Simulation summary

We ran DFT (LDA) on SnSrTi2O6 (Fm-3m, cubic) and found that its atomic volume is 11.6 Å3/atom. When La2ScAlO6 (P4/mmm, tetragonal) is calculated with DFT-r2SCAN, the atomic volume is 12.1 Å3/atom. We ran PBE+D3(BJ) on WMo3S8 (P-6m2, hexagonal) (biaxially strained by +2% in the (0001) plane) and found that its atomic volume is 17.9 Å3/atom. We ran DFT-PBEsol on SnCd2Se2Te (P3m1, trigonal) (pressure: 1.5 GPa) and found that its atomic volume is 24.5 Å3/atom. When LiPdSn2 (Fm-3m, cubic) is calculated with MACE-MPA-0 (machine-learned potential), the atomic volume is 19.8 Å3/atom. When Sc5Al3N8 (Pm, monoclinic) (biaxially strained by -1.6% in the (001) plane) is calculated with PET-OMat-S (machine-learned potential), the atomic volume is 10.1 Å3/atom. We ran DFT-r2SCAN on Ba3WS6 (Fm-3m, cubic) (pressure: 3 GPa) and found that its atomic volume is 27.6 Å3/atom. We ran PET-MAD-S 1.6 (machine-learned potential) on Cs2Pb2Cl3Br3 (P-4m2, tetragonal) (biaxially strained by +1% in the (001) plane) and found that its atomic volume is 39.9 Å3/atom. We ran SevenNet-0 (machine-learned potential) on InGaAlP3 (P3m1, trigonal) and found that its atomic volume is 22.6 Å3/atom. We ran DFT-PBE on Sm3FeGaS7 (P63, hexagonal) and found that its atomic volume is 21.4 Å3/atom. Experimentally, Sm3FeGaS7 (P63) has a volume of 21.08 Å³/atom (293 K, diffraction). When Cr3Ga (Pm-3n, cubic) is calculated with DFT-PBE, the atomic volume is 12.1 Å3/atom. In experiments on Cr3Ga (Pm-3n), the volume is 12.58 Å³/atom (diffraction). We ran DFT-PBE on B2 CoGa (Pm-3m) and found that its atomic volume is 12.0 Å3/atom. Experimentally, it has a volume of 11.92 Å³/atom (diffraction).